Computed values

Crystal	Space group	System	Theory	Remark	Result	experiment
Sr2IrO4	I41/acd	-	r2SCAN	the magnetic order is undecided	largest atomic magnetic moment 0.47 Bohr magnetons; μ0M 0.12 T; abs(P(EF)) 81 %; energy gain of the FM state over the most stable alternative spin configuration 0.0 meV per magnetic atom	ordered moment = 0.208 μB (for Ir, at 4 K, by neutron diffraction, on a single crystal), saturation moment per atom = 0.0071 μB (polycrystal, 5 K, weak ferromagnet, value at 70 kOe, magnetometry)
orthorhombic Rh2CaO4	Pnma, No. 62	-	r2SCAN	-	shear modulus 88 GPa; Young's modulus (Y) 230 GPa	-
monoclinic ZnMg2S3	Cc, No. 9	-	Boltzmann equation in r2SCAN	-	max/min LTC anisotropy at 300 K (DFT-r2SCAN + BTE) 1.20; lowest principal lattice thermal conductivity at 300 K from the phonon Boltzmann equation with r2SCAN force constants 11.64 W m⁻¹ K⁻¹; mean phonon Γ/ω (r2SCAN, 300 K) 0.9 %; average lattice thermal conductivity at 300 K from the Boltzmann transport equation with r2SCAN 12.82 W m⁻¹ K⁻¹	-
Ni3Ta2Si Laves phase	-	-	PBEsol	-	density 12.41 g/cc; ΔE vs. competing phases 35 meV atom⁻¹; electronic density of states at the Fermi level N(EF) 1.30 per eV per atom	-
Ag2GaAlTe4	I-4	-	HSE06	-	lattice contribution to the a-axis thermal conductivity at 300 K (HSE06 + BTE) 2.03 W m⁻¹ K⁻¹; lattice thermal conductivity along the b axis at 300 K from the Boltzmann transport equation with HSE06 2.03 W m⁻¹ K⁻¹; phonon thermal conductivity along c at 300 K from Boltzmann transport calculations with the HSE06 hybrid functional 1.95 W m⁻¹ K⁻¹; MFP below which phonons contribute 50% of κ_lat at 300 K (HSE06, BTE) 98.5 nm; Tr(κL)/3 of the isotope-pure crystal at 300 K from the phonon Boltzmann equation with HSE06 2.01 W m⁻¹ K⁻¹; τ_4ph⁻¹/τ_tot⁻¹ for heat-carrying phonons at T = 300 K (HSE06, Boltzmann equation) 21.6 %	-
D022 Ni3Ta	-	-	r2SCAN	-	electron–phonon coupling constant times mean square phonon energy in r2SCAN 79 meV²; logarithmic average phonon frequency ω_log in r2SCAN 19.8 meV; pair-breaking current density in the absence of defects 0.00 MA/cm²	-
rhombohedral Ga4HgSb4Te	R3m, No. 160	-	r2SCAN with the gap of HSE06, with independent particles	-	film k at 248 nm 2.84; film RI at 248 nm 1.93	-
orthorhombic MgLa2O4	Cmce, No. 64	start: r²SCAN, carriers: holes	G₀W₀@r2SCAN	-	single-shot GW effective mass of holes in the lightest direction 1.80 m_e; maximum directional hole effective mass (G₀W₀) 7.97 m_e; assured hole density-of-states effective mass (G0W0) 2.64 m_e; hole complexity factor (G0W0) 1.3; assured Fermi surface complexity factor for holes from G0W0 1.2	-
cubic AuRuSc2	Fm-3m, No. 225	-	r2SCAN	-	bulk modulus B 137 GPa	-
β-Ga2O3	C2/m	-	r2SCAN, harmonic	-	maximum phonon energy ħω_max (r²SCAN) 803 1/cm; r2SCAN minimum phonon frequency ω_min over cell-doubling modes (< 0 if imaginary) 69 1/cm; band-edge frequency ratio f_upper/f_lower of the first phononic bandgap calculated with r2SCAN (1 if no gap exists) 1; harmonic ρc_v(298 K) from r2SCAN 2.882 MJ/(m³·K)	-
monoclinic ordered Hf0.5Zr0.5Se0.5S2.5	Pm, No. 6	-	HSE06	-	calculated direct band gap 1.91 eV	-
PbTi2O6	C2/m	(10-1) surface	r2SCAN	-	valence band maximum below the vacuum level 7.28 eV	-
Zn3MnS4	P3m1	(11-20) surface	r2SCAN+rVV10	-	γ_surf 0.66 J m⁻²	-
orthorhombic CeBa3Se7	Imm2, No. 44	-	r2SCAN+rVV10	-	density 5.39 g/cc; ΔE vs. competing phases -2 meV atom⁻¹; cohesive energy per atom 4.58 eV atom⁻¹	-
PdSn	P63/mmc	-	r2SCAN	-	density 9.29 g/cc; ΔE vs. competing phases 18 meV atom⁻¹; cohesive energy per atom 4.17 eV atom⁻¹; electronic density of states at the Fermi level N(EF) 0.45 per eV per atom	-
monoclinic WTa12O33	C2, No. 5	-	HSE06	-	calculated energy gap 3.73 eV	-